First-principles data

MgAl2O4 spinel (Fd-3m) by PBEsol → minimum optical phonon frequency ω_min at the Γ point (imaginary modes negative) 254.3 cm-1, κl,avg (300 K) 34.41 W/m·K, average κL at room temperature (isotopically pure) 34.83 W/m·K [lab value: thermal conductivity = 0.15 W/(cm K) (spinel, single crystal, 298 K)]
rock-salt NbC (Fm-3m) by PBEsol → lattice parameter a 4.450 angstrom, ρ_calc 7.908 g/cc, average distance from each atom to its closest neighbor 2.225 angstrom, minimum distance from Nb to its nearest neighbors 2.225 angstrom, longest Nb–neighbour distance in the first coordination sphere 2.225 angstrom [lab value: a = 4.47 Å (face centered cubic), density = 7.8 g/cm³ (fcc, pyrolytic deposit)]
HfZr2C3 (I4/mmm, #139) by PBEsol → density of electronic states g(E) within roughly 0.2 eV on either side of the Fermi level 0.141 states/eV per atom, G_Hill 176.7 GPa, VRH Young's modulus 426.4 GPa, elastic stiffness constant C11 471.0 GPa, elastic stiffness constant C12 148.4 GPa, elastic stiffness constant C13 106.5 GPa
ordered AlAs0.5Sb0.5 (P-4m2, #115), (001) in-plane biaxial strain of -0.75% by PBE+D3(BJ) → CBM effective mass 0.14 m0
B3N2As (I-4m2) by r2SCAN → cell volume per atom 8.2 A^3/atom
ordered TaAs0.5P0.5 (P-6m2, #187) by PET-MAD-S 1.6 (machine-learned potential) (remark: without LO-TO splitting) → top zone-centre optical mode 388 cm-1
In2AlN3 (I-4m2, #119), +3.6% uniaxial deformation along [001] by PBEsol (remark: without LO-TO splitting) → top zone-centre optical mode 652 cm-1
NaCl-type potassium iodide by PBEsol → CBM effective mass 0.32 m0 [lab value: electron mass = 0.4 m_e (band mass, cyclotron resonance)]
NaCl-type calcium sulfide by PET-OMat-S (machine-learned potential) → κl,avg (300 K) 22.69 W/m·K, average κL at room temperature (isotopically pure) 24.26 W/m·K
RuAgCu2 (P4/mmm, #123) by MACE-MPA-0 (machine-learned potential) (remark: doubtful: the cell is unstable against strain in DFT) → elastic stiffness constant C11 265.9 GPa, elastic stiffness constant C12 27.31 GPa, elastic stiffness constant C13 136.2 GPa, elastic stiffness constant C33 238.1 GPa, elastic stiffness constant C44 81.22 GPa
ZrPd2 (I4/mmm, #139) by rSCAN (remark: doubtful: it includes the strain energy of another functional's geometry) → formation energy -0.80 eV atom⁻¹
KMgH3 (Pm-3m), -1.5% uniaxial strain along [111] by PBE+D3(BJ) → CBM effective mass 0.36 m0
AlBN2 (P-4m2, #115), (001) in-plane biaxial strain of +3% by PBEsol → bulk modulus 232 GPa
Li2RhGa (F-43m, #216) by PBEsol → bulk modulus 92 GPa
wurtzite ZnO (P63mc) by PBEsol → formation energy -1.49 eV atom⁻¹ [lab value: formation enthalpy = -348.28 kJ/mol, or -1.8048 eV/atom (zincite, 298 K)]
CsCl-type SbIn (Pm-3m, #221) by PBE → density of electronic states g(E) within roughly 0.2 eV on either side of the Fermi level 0.613 states/eV per atom, average Fermi velocity 10.66 10⁵ m/s
cubic diamond (carbon), at p = 6 GPa by PET-OMAD-S (machine-learned potential) (remark: without LO-TO splitting) → top zone-centre optical mode 1291 cm-1 [lab value: C (diamond, Fd-3m) at ambient pressure: highest zone-centre phonon = 1332 cm⁻¹ (single crystal, T2g, Raman)]
rock-salt barium selenide by PW91 → cell volume per atom 36.6 A^3/atom [lab value: volume = 35.94 Å³/atom (diffraction)]
Cd2ZnS3 (I-4m2, #119) by PBE0@PBE → calculated band gap Eg 3.04 eV
cubic boron arsenide by PBEsol on HSE06 bands + spin-orbit coupling → electron mobility (directional average, 300 K) 1334 cm²/Vs, electron mobility at room temperature averaged over directions in the strained plane 1334 cm²/Vs, out-of-plane electron mobility at room temperature under in-plane strain 1334 cm²/Vs, hole mobility μh at room temperature (averaged over directions) 2143 cm²/Vs, mean μp within the strained plane at room temperature 2143 cm²/Vs, μh (300 K, perpendicular to the strained plane) 2143 cm²/Vs
BeCdSSe (P3m1, #156), (0001) in-plane biaxial strain of -0.75% by PBEsol → hole effective mass (harmonic mean over directions) 0.340 m0, G_Hill 26.21 GPa, VRH Young's modulus 69.31 GPa, elastic stiffness constant C11 87.79 GPa, elastic stiffness constant C12 44.87 GPa
RuCu2Al (F-43m, #216), fixed NiCu2Al cell by LDA → calculated band gap Eg 0.00 eV
BeTe (F-43m) by PBEsol → G_Hill 41.33 GPa, VRH Young's modulus 101.2 GPa, elastic stiffness constant C11 101.6 GPa, elastic stiffness constant C12 40.85 GPa, elastic stiffness constant C44 50.80 GPa [lab value: BeTe (F-43m): C11 = 89 GPa (film, Raman frequencies of folded acoustic phonons)]
rock-salt strontium telluride (Fm-3m, #225), (110) in-plane biaxial strain of +2.4% by PBE → calculated smallest direct gap 2.366 eV [lab value: unstrained SrTe (Fm-3m): smallest direct gap = 3.6 eV (optical spectroscopy)]
strontium hexaboride (Pm-3m, #221) by PBEsol (remark: without LO-TO splitting) → top zone-centre optical mode 1239 cm-1
ordered In0.5Al0.5N (P3m1, #156) by PET-OMat-S (machine-learned potential) → κl,avg (300 K) 77.92 W/m·K, basal-plane (⊥ c) lattice thermal conductivity at room temperature 84.31 W/m·K, c-axis κ_lat at room temperature 65.15 W/m·K, average κL at room temperature (isotopically pure) 78.88 W/m·K
zinc-blende boron phosphide (F-43m, #216), +1.6% uniaxial deformation along [001] by PET-MAD-S 1.6+D3(BJ) (machine-learned potential) → strain energy 2.840 meV/atom, σ (uniaxial, tension positive) 4.899 GPa
silicon-I by PBE → G_Hill 62.66 GPa, VRH Young's modulus 152.2 GPa, elastic stiffness constant C11 153.1 GPa, elastic stiffness constant C12 56.82 GPa, elastic stiffness constant C44 74.74 GPa, maximum phonon frequency at Γ (simulation cell) 502.5 cm-1 [lab value: shear modulus = 66.2 GPa, Young's modulus = 165 GPa, C11 = 165.77 GPa (diamond, 298 K, p-type, 410 ohm cm, ultrasound), C12 = 65 GPa (cubic, single crystal), C44 = 79 GPa (A4 (diamond), single crystal)]
alpha-diplatinum silicide by r2SCAN → formation energy -0.77 eV atom⁻¹ [lab value: formation enthalpy = -213 kJ/mol (298 K)]
K3BrO (Pm-3m), on the lattice of K3AuO by PBEsol → calculated band gap Eg 0.88 eV
BaPb2P2 (P-3m1) by LDA → bulk modulus 43 GPa
GaBP2 (P-4m2, #115) by PBEsol → bulk modulus 117 GPa